First-principles data

crystal, symmetry, case, measured, functional, remark, result
Nb3WAl2C2, "P3m1, trigonal", -, -, HSE12s, -, lowest optical phonon at the zone centre (negative if imaginary) 80.18 cm⁻¹
W4S4Te3Se, "Cm, monoclinic", uniaxial strain ε = -0.8% along [010], -, r2SCAN+D3(BJ), -, "energy relative to the unstrained cell 0.870 meV/atom; uniaxial stress, positive in tension -1.629 GPa"
Y4PdAu2Zn, "R-3m, rhombohedral", in the Y4PdCu2Zn lattice, -, HISS+SOC, -, density of states within about 0.2 eV of the Fermi level 0.408 states/eV per atom
La3Cu2Ge4, "C2/m, monoclinic", -, -, r2SCAN, -, shortest distance from La to its first shell of neighbours 3.170 Å; longest distance from La to its first shell of neighbours 3.368 Å
Zn2SnSiO6, "R3, rhombohedral", -, -, HSE06@PBE, -, calculated smallest direct gap 4.045 eV
Sc3Au2Al4, "C2/m, monoclinic", -, -, PBEsol+D3(BJ)-ATM, -, volume 17.3 Å³/atom
MgHg3SSe3, "P3m1, trigonal", -, -, PBEsol, without LO-TO splitting, top optical phonon 283 cm-1
Zr4NiGa, "P4/mcc, tetragonal", external pressure of 6 GPa, -, PET-OMat-S (machine-learned potential), -, volume 18.4 Å³/atom
C10H2CuF12O4, "P-1, triclinic", external pressure of 2 GPa, -, optB86b-vdW, -, net moment 0.03 μB/atom
Li8SnSiO8, "Amm2, orthorhombic", -, -, DD-RSH-CAM, -, calculated band gap 7.50 eV
Zn5SeTe4, "I-4, tetragonal", -, -, PBEsol, -, bulk modulus 53 GPa
C2H6Hg, P21/c, -, -, HSE06+D3, -, shortest distance from H to its first shell of neighbours 1.090 Å; longest distance from H to its first shell of neighbours 1.092 Å
La4RhZn3, "Pmm2, orthorhombic", -, -, PET-MAD-S 1.6 (machine-learned potential), doubtful: it relaxed to a cell whose proportions differ from the given one's by over 8%, volume 26.1 Å³/atom
Mo4SiC2P, P-6m2, -, -, RPA@r2SCAN, -, energy of formation -0.15 eV/atom
MgZr3O, "Cmcm, orthorhombic", -, -, r2SCAN, -, density of states within about 0.2 eV of the Fermi level 0.555 states/eV per atom; shear modulus (Hill average) 68.35 GPa; Young's modulus (Hill average) 169.5 GPa; Poisson's ratio (Hill average) 0.240; longitudinal speed of sound in a polycrystal 5.955 km/s; transverse speed of sound in a polycrystal 3.483 km/s
Nb3WFe2, "P4/mmm, tetragonal", ferromagnetically ordered, -, SCAN, doubtful: it includes the strain energy of another functional's geometry, energy of formation -0.03 eV/atom
AgNCO, "R3m, rhombohedral", -, -, HSE06, -, calculated smallest direct gap 3.181 eV
Au2GeO3, "P2_1/m, monoclinic", -, -, rev-vdW-DF2, -, density of states within about 0.4 eV of the Fermi level 0.160 states/eV per atom
Sr2CaHf3O9, "Pm, monoclinic", -, -, r2SCAN, -, density 7.422 g/cm³; mean distance to the nearest neighbour 2.154 Å; lattice constant a 5.699 Å; lattice constant b 24.32 Å; lattice constant c 5.778 Å; β of the conventional cell 90.11 °
LaCrSi, P4/nmm, -, -, PBEsol, -, net moment 0.84 μB/atom
Fe2Rh5Cu, "I4/mmm, tetragonal", -, -, BEEF-vdW, -, energy of formation -0.01 eV/atom
beta-cesium lead bromide, -, -, -, PBEsol, -, median energy of the optical transitions 5.003 eV
Ti2RuNiBi2, "I-42d, tetragonal", -, -, r2SCAN, -, volume 19.3 Å³/atom
C6FI2N3O6, "C2, monoclinic", uniaxial strain ε = +2% along [001], -, r2SCAN+D3(BJ), -, calculated smallest direct gap 2.311 eV
MoWC2, P-6m2, -, -, HSE06, -, elastic constant C33 1004 GPa; elastic constant C44 320.3 GPa; Poisson's ratio (Hill average) 0.210; longitudinal speed of sound in a polycrystal 8.036 km/s; transverse speed of sound in a polycrystal 4.868 km/s; elastic Debye temperature 738.5 K
Ti3Nb2V2, C2/m, -, -, PBEsol, without LO-TO splitting, top optical phonon 249 cm-1
NdGeSi, "Cmcm, orthorhombic", -, -, v2-sregTM, -, density of states within about 0.2 eV of the Fermi level 0.710 states/eV per atom; spin polarisation near the Fermi level -2.78 %; largest spin moment on one atom 2.862 μB
AlBiSe, Pnma, -, -, r2SCAN, doubtful, refractive index at 589 nm 3.708; extinction coefficient at 589 nm 0.394
MoPt7, I4/mmm, -, -, r2SCAN, -, volume 15.3 Å³/atom
FeB4, Pnnm, +3% biaxial strain in the (001) plane, "unstrained FeB4 (Pnnm): band gap 0 eV (a metal, no gap)", r2SCAN, -, calculated band gap 0.00 eV
Pb4HgS3Se2, "I4/mmm, tetragonal", -, -, PBEsol, -, volume 26.0 Å³/atom
InGa3P2As2, "R3m, rhombohedral", external pressure of 8 GPa, -, HSE06, doubtful: the cell isn't fully relaxed, calculated band gap 1.38 eV